HSE gives neutral Vac_H in triclinic HfH₂Se₂ (P1̄) (35-atom host supercell) a computed widest DOS gap near the Fermi level E_F of 1.280 eV and a computed highest occupied to lowest unoccupied eigenvalue gap of 0.000 eV.
MGGAC predicts that Pt_Li in orthorhombic LiNb₃O₈ (Cmcm) (1 in every 4 substituted) has a computed widest DOS gap near the Fermi level E_F of 1.851 eV and a computed highest occupied to lowest unoccupied eigenvalue gap of 0.000 eV. When undoped LiNb3O8 (P21/c) is measured, the band gap is 3.71 eV (powder, diffuse reflectance).
HSE predicts that neutral Vac_K in orthorhombic KGeH₃ (Pmn2₁) (40-atom host supercell) has a computed widest DOS gap near the Fermi level E_F of 3.002 eV and a computed highest occupied to lowest unoccupied eigenvalue gap of 0.000 eV.
HSE predicts that tetragonal Ga₄GeSb₂Te (I4̄2m) has a computed widest DOS gap near the Fermi level E_F of 0.855 eV and a computed highest occupied to lowest unoccupied eigenvalue gap of 0.855 eV.
LDA predicts that Sb_Te (site 3 of 3) in orthorhombic Pb₆SeTe₅ (Pmmm) (1 in every 10 substituted) has a computed widest DOS gap near the Fermi level E_F of 0.281 eV and a computed highest occupied to lowest unoccupied eigenvalue gap of 0.000 eV.
HSE predicts that Hf_Zn in chalcopyrite ZnSiAs₂ (25% Hf-doped) (remark: doubtful: the cells may be in different spin or electronic states, so their differences needn't come from the stated change) has a computed widest DOS gap near the Fermi level E_F of 1.252 eV. As measured, undoped ZnSiAs2 (I-42d) has a band gap of 1.7 eV.
SCAN0 gives neutral Vac_Te (8-fold site) in hexagonal K₆MnTe₄ (P6₃mc) (44-atom host supercell) a computed widest DOS gap near the Fermi level E_F of 1.428 eV, a computed highest occupied to lowest unoccupied eigenvalue gap of 1.385 eV, a total magnetization of the cell of 20 Bohr magnetons and a highest spin moment of any atom of 4.560 Bohr magnetons.
mBJ gives monoclinic CsAuZnSe₂ (C2/m) a computed widest DOS gap near the Fermi level E_F of 2.586 eV and a computed highest occupied to lowest unoccupied eigenvalue gap of 2.586 eV.